With r2SCAN, we obtain for orthorhombic ordered Mg0.2Zn0.8Se0.8Te0.2 (space group Imm2, #44) a frequency of the lowest Γ-point optical mode (negative values denote imaginary frequencies) of 42.21 cm^-1, a directionally averaged lattice thermal conductivity κ_L at 300 K of 9.708 W m⁻¹ K⁻¹ and a mean phonon thermal conductivity κ_ph at 300 K, excluding phonon-isotope scattering of 10.15 W m⁻¹ K⁻¹.
With BLYP, we obtain for orthorhombic BiFe2O8Sb (space group Immm, #71) a magnetic moment of 0.00 Bohr magnetons per atom.
With HSE06, we obtain for monoclinic ordered Cd0.5Hg0.5S0.5Te0.5 (space group Cm, #8) an E_f of -0.44 eV per atom.
With r2SCAN, we obtain for SrNiBr6 (space group R-3m) (remark: without LO-TO splitting) a highest Γ-point phonon frequency of 264 cm^-1.
Calculations on GaAlAsSb (space group Pmc21) with PET-OMAD-S (machine-learned potential) yield a frequency of the lowest Γ-point optical mode (negative values denote imaginary frequencies) of 47.70 cm^-1.
With PBEsol, we obtain for cubic AuCsF6Fr2 (space group Fm-3m, #225) an electronic density of states near the Fermi level (within about 0.2 eV) of 0.918 states/eV per atom.
With r2SCAN+D3(BJ)-ATM, we obtain for cubic MgRu4Zr (space group F-43m, #216) ((001)-plane biaxial strain: +3%) an electronic density of states near the Fermi level (within about 0.2 eV) of 1.031 states/eV per atom, a strain energy per atom of 12.20 meV atom⁻¹ and an average of the two in-plane principal stresses (tension taken as positive) of 4.355 GPa.
Calculations on orthorhombic CaMg2Se3 (space group Immm, #71) with PBEsol yield a static relative permittivity of 18.4.
With PBEsol, we obtain for monoclinic Au3CuSb8 (space group C2/m, #12) an atomic volume of 25.0 A^3/atom.
Calculations on rhombohedral Al3Ga4P3Sb4 (space group R3m, #160) with PBEsol (remark: without LO-TO splitting) yield a highest Γ-point phonon frequency of 423 cm^-1.
Calculations on L12 MnPt3 (space group Pm-3m, #221) ((111)-plane biaxial strain: +1%) with MACE-MPA-0 (machine-learned potential) yield a strain energy per atom of 3.709 meV atom⁻¹ and an average of the two in-plane principal stresses (tension taken as positive) of 3.784 GPa.
Calculations on rhombohedral BiGaS6Sb2 (space group R3m, #160) with r2SCAN+D3(BJ)-ATM yield a conduction-band effective mass of 0.34 m₀.
With r2SCAN, we obtain for zinc blende indium(III) nitride (uniaxial strain ∥ [111]: -2.4%) a strain energy per atom of 6.085 meV atom⁻¹ and a uniaxial tensile stress (negative in compression) of -4.949 GPa.
Calculations on monoclinic tellurium dioxide (space group C2, #5) (ε_biax = +3% in the (100) plane, all other strains zero) with PBEsol (remark: doubtful: it relaxed to a cell whose proportions differ from the given one's by over 8%) yield a calculated minimum direct band gap of 2.799 eV. Experiment gives unstrained TeO2 (alpha-TeO2 (paratellurite), P41212) a smallest direct gap of 3.79 eV (powder, diffuse reflectance spectroscopy).
With r2SCAN, we obtain for trigonal PtSeTe (space group P3m1, #156) an a of 3.905 Å, a length of lattice vector c of 5.386 Å, a mass per unit volume of 9.375 g/cm³, an average distance from each atom to its closest neighbor of 2.609 Å and an average distance between Pt and its 6 nearest neighbours of 2.619 Å.
With HISS, we obtain for tetragonal ordered HgS0.8Se0.2 (space group I4/mmm, #139) an atomic volume of 21.2 A^3/atom.
Calculations on SnPbBe2SeTe3 (space group Pm) with r2SCAN50+SOC yield a calculated bandgap energy of 2.06 eV.
With AM05, we obtain for Rb4AuCl3 (space group Pm-3m) an E_f of -1.45 eV per atom.
With r2SCAN+D3(BJ), we obtain for Hf2TeSeS8 (space group P-1) an E_f of -0.86 eV per atom.
Calculations on tetragonal As2Ga3N (space group I-4m2, #119) ((001)-plane biaxial strain: +0.5%) with PBEsol (remark: without LO-TO splitting) yield a highest Γ-point phonon frequency of 429 cm^-1.
With PBEsol+DMFT, we obtain for hexagonal InMn (space group P6/mmm, #191) (uniaxial strain ∥ [11-20]: +1%) a maximum long-time d-shell magnetic moment in the paramagnetic phase of 3.458 μ_B and a highest instantaneous on-site magnetic moment of the d electrons of 3.617 μ_B.
Calculations on TaIr5 (space group C2/m) with optB86b-vdW yield a calculated bandgap energy of 0.00 eV.
Calculations on MgLaCu2Ge2 (space group P-3m1) with PBEsol yield an electron-phonon resistivity at 300 K of 22.5 micro-ohm cm.
Calculations on rhombohedral ordered Sc0.2In0.4Ga0.4N (space group R3m, #160) with r2SCAN yield a hole effective mass m_h* harmonically averaged over directions of 0.454 m₀.
Calculations on orthorhombic Cd2InNaS2Se2 (space group Fmm2, #42) with PBEsol yield a B_0 of 43 GPa.
Calculations on trigonal Ag2MgNi3 (space group P-3m1, #164) with PBEsol yield an E_f of 0.12 eV per atom.
Calculations on rhombohedral CuHfMn3Zn (space group R3m, #160) with HSE03+SOC yield an electronic density of states near the Fermi level (within about 0.2 eV) of 0.683 states/eV per atom.
Calculations on rhombohedral Pb4S2Te3Zn (space group R3m, #160) with HSE06 yield a calculated minimum direct band gap of 1.823 eV and a hole effective mass m_h* harmonically averaged over directions of 1.111 m₀.
With LDA, we obtain for Mg6SnS8 (space group Fm-3m) a hole effective mass m_h* harmonically averaged over directions of 0.771 m₀.
Calculations on rhombohedral ordered Ge2.5Si0.5C (space group R3m, #160) with HSE06 yield an E_f of 0.54 eV per atom.
Calculations on rhombohedral ordered Hg0.4Zn0.6Se0.8Te0.2 (space group R3m, #160) ((0001)-plane biaxial strain: +1%) with BEEF-vdW yield a strain energy per atom of 1.217 meV atom⁻¹ and an average of the two in-plane principal stresses (tension taken as positive) of 0.767 GPa.
With r2SCAN, we obtain for tetragonal Se4SnZn3 (space group I-42m, #121) an E_f of -0.59 eV per atom.